DFT results

1. (001)-oriented BiInAg surface (#71), t_film = 11.7 Å: r²SCAN+D4 calculated band gap 0.00 eV
2. (001)-oriented Zn₅MnHf₆ surface (#71), t_film = 20.5 Å: vdW-DF-cx calculated band gap 0.00 eV
3. cadmium chloride (CdCl₂) (#166), two-dimensional (2D) nanosheet, 1-layer: vdW-DF-cx calculated band gap 3.95 eV; vs experiment: bulk CdCl2 (R-3m): band gap = 6.4 eV (single crystal, near-normal-incidence reflectance)
4. (110)-oriented ZnNiCoGe surface (#216), t_film = 8.1 Å: r²SCAN+rVV10 calculated band gap 0.00 eV
5. CrAlF6 (R-3): HSE calculated band gap 5.51 eV
6. tantalum trisulfide (TaS₃) (#11): rev-vdW-DF2 calculated band gap 0.00 eV; vs experiment: TaS3 (orthorhombic, C2221): band gap = 0.14 eV (Peierls gap 2Δ of the charge-density-wave state)
7. HfZrGa2 (I41md), (110) surface, 5.4 Å film: GGA-PBEsol calculated band gap 0.00 eV
8. Sc2NbZn (P4/mmm), (110) surface, 8.7 Å film: HSE03 calculated band gap 0.00 eV
9. (10-10)-oriented In₃Sb₂ surface (#164), t_film = 12.7 Å: r²SCAN calculated band gap 0.00 eV
10. (110)-oriented Al₂IrRu₃Ta₂ surface (#99), t_film = 6.5 Å: HSE calculated band gap 0.00 eV
11. Ta8Ni (I4/mmm), (110) surface, 6.7 Å film: optPBE-vdW calculated band gap 0.00 eV
12. CoVSi (#166): GGA-PBEsol calculated band gap 0.16 eV
13. (100)-oriented Sr₂Sb surface (#139), t_film = 7.4 Å: HSE calculated band gap 0.00 eV
14. (100)-oriented MgRbSb surface (#129), t_film = 12.1 Å: r²SCAN+D3(BJ) calculated band gap 1.24 eV
15. CuYOS (#129): GW (G₀W₀@HSE06) calculated band gap 2.61 eV
16. FeYF₆ (#12), two-dimensional (2D) nanosheet, N = 2 layers: rVV10 calculated band gap 1.34 eV